Calculated properties

RbKAg$_{2}$Te$_{2}$ (space group C2/m) was studied in DFT-HSE06, where its atomic volume equals 33.9 Å^3/atom.
Within DFT-PBEsol, BaSr (space group Cmmm) is found to have a formation energy per atom of 0.00 eV per atom.
MgSnZn$_{2}$O$_{4}$ (space group Pmm2) was studied in PET-OMAD-S+D3(BJ) (machine-learned potential), where its atomic volume equals 13.0 Å^3/atom.
Within DFT-r2SCAN, B$_{6}$AlP$_{5}$As$_{2}$ (space group R3m) is found to have a density of states within about 0.4 eV of the Fermi energy of 0.118 states/eV per atom.
Within mTASK, KMg4As3 (space group R-3m) is found to have a calculated smallest direct gap of 2.638 eV.
Within DFT-r2SCAN, WPd$_{4}$ (space group I4/m) is found to have an atomic volume of 14.8 Å^3/atom.
Within SevenNet-0 (machine-learned potential), Hf$_{4}$NiCu (space group P4/mmm) is found to have a min. optical phonon freq. at Γ (imag. as negative) of 45.77 1/cm.
RuO2 (space group P42/mnm) (+3% biaxial strain in the (110) plane) was studied in DFT-HSE06, where its atomic volume equals 10.7 Å^3/atom. In the lab, unstrained RuO2 (P42/mnm) shows a volume of 10.45 Å³/atom (diffraction).